Task: estimate the v2-sregTM result for a slab model of the (110) surface of Hf5In3 (~11 Å slab cut parallel to the {100} planes of the cubic parent structure).
Answer: workfunction 4.1 eV

Q: What does HSE12 give for the CsAuF6 (11-20) surface in R-3m (16.1 Å slab)?
A: The electron affinity (EA) is 5.8 eV.

Task: estimate the r²SCAN+rVV10 result for NbRh in Pmma.
Answer: cell volume per atom 16 Å³/atom
When it is measured, the volume is 15.25 Å³/atom (diffraction).

Task: estimate the r²SCAN result for GeO2 in Cc.
Answer: cell volume per atom 16 Å³/atom
Experiment gives GeO2 (P42/mnm) a volume of 9.26 Å³/atom (diffraction).